TiWPtCu in Pmmm
functional: MACE-MPA-0 (machine-learned potential)
remark: doubtful: it relaxed to a cell whose proportions differ from the given one's by over 8%; without LO-TO splitting
highest phonon wavenumber at q = 0 (without LO–TO splitting): 242 cm^-1

SbNO in Cc, #9
functional: PBEsol
⟨ε$_∞$⟩: 4.372
long-wavelength refractive index n$_∞$ averaged over polarisation directions: 2.091

MoTi$_5$ in P$\bar{3}$m1, #164
functional: PBEsol
c-axis resistivity–mean free path product: 8.011 10⁻¹⁶ Ω m²

SnSi3 in R3m
functional: GFN1-xTB (tight binding)
atomic volume: 24.4 Å³/atom

Mo$_3$TaTi$_2$ in P3m1, #156
functional: r²SCAN
ab-plane electron-phonon resistivity at 300 K: 25.14 μΩ-cm
phonon-limited resistivity along the c axis at 300 K: 21.31 μΩ-cm
electron-phonon mass enhancement parameter λ: 0.508
electron mean free path λ (300 K): 4.076 nm

Sn$_2$HfS$_2$Se$_4$ in P3m1, #156
functional: LDA
remark: doubtful: it includes the strain energy of another functional's geometry
formation energy per atom: -0.78 eV/atom

Zr$_3$C in Immm, #71
functional: PBEsol
atomic volume: 18.6 Å³/atom

ordered TiS$_{1.25}$Te$_{0.75}$ in P3m1, #156
functional: LDA
electronic density of states near the Fermi level (within about 0.4 eV): 0.564 states/eV per atom

Si7C in P-4m2, at 5 GPa
functional: GFN1-xTB (tight binding)
atomic volume: 18.0 Å³/atom

GaAu$_2$Ba in R$\bar{3}$m, #166, fixed BaCu$_2$Ga cell
functional: r²SCAN
c-axis resistivity–mean free path product: 35.84 10⁻¹⁶ Ω m²

BAlAs$_2$ in Pmm2, #25, ε$_{biax}$ = -1.5% in the (001) plane
functional: PET-OMat-S+D3(BJ) (machine-learned potential)
atomic volume: 17.5 Å³/atom

NaCl-type AlP
functional: HSE06
maximum zone-centre phonon frequency ω$_{max}$ of the modelled cell: 302.7 cm^-1

AlNbO4 in Cmmm
functional: HSE06
CBM effective mass: 0.89 mₑ

CH$_2$N$_4$ in P1, #1
functional: rVV10
atomic volume: 10.3 Å³/atom

Cu$_3$InO$_2$ in R$\bar{3}$m, #166, pressurized to 10 GPa
functional: PBEsol
electronic density of states near the Fermi level (within about 0.2 eV): 0.139 states/eV per atom
Drude ħω_p (rms average over x, y and z): 2.680 eV
intraband plasma frequency ω$_p$ (E ∥ ab): 2.982 eV
c-axis Drude plasma frequency: 1.939 eV
product of resistivity and electron mean free path, averaged over directions: 39.59 10⁻¹⁶ Ω m²
in-plane ρ$_0$ × λ (⊥ c): 33.08 10⁻¹⁶ Ω m²

AlIr$_2$Si in Fm$\bar{3}$m, #225
functional: LDA
formation energy per atom: -0.60 eV/atom

AuNaF$_4$ in I4/mcm, #140
functional: r²SCAN+D3(BJ)
atomic volume: 13.4 Å³/atom
experiment: volume 13.90 Å³/atom (diffraction)

B$_4$N$_2$PAs in R3m, #160, uniaxial strain ε = +0.8% along [11$\bar{2}$0]
functional: HSE06
atomic volume: 9.2 Å³/atom

NiPdSb in F$\bar{4}$3m, #216
functional: LDA
electronic density of states near the Fermi level (within about 0.2 eV): 0.613 states/eV per atom
average v$_F$: 6.967 10⁵ m/s

Al$_4$GaInP$_6$ in P3m1, #156, ε$_{biax}$ = -3% in the (0001) plane
functional: SevenNet-l3i5+D3(BJ) (machine-learned potential)
strain-induced change in total energy: 21.35 meV atom⁻¹
mean in-plane stress σ$_∥$ (positive = tensile): -5.649 GPa

matlockite-type SrFI
functional: HSE06
remark: doubtful: it includes the strain energy of another functional's geometry
formation energy per atom: -3.06 eV/atom

B2 InRh, ε$_{biax}$ = -3% in the (001) plane
functional: HSE06
atomic volume: 16.3 Å³/atom
experiment: unstrained InRh (Pm-3m): volume 16.32 Å³/atom (diffraction)

Sr3Mg2Cu2As4 in P-3m1
functional: vdW-DF3-opt1
CBM effective mass: 0.64 mₑ

NiIrSc$_2$ in Cmmm, #65
functional: PBEsol+DMFT
largest paramagnetic-state d-shell local moment at long times: 0.077 Bohr magnetons
maximum equal-time d-shell moment: 1.004 Bohr magnetons
quasiparticle mass enhancement factor m*/m$_b$: 1.114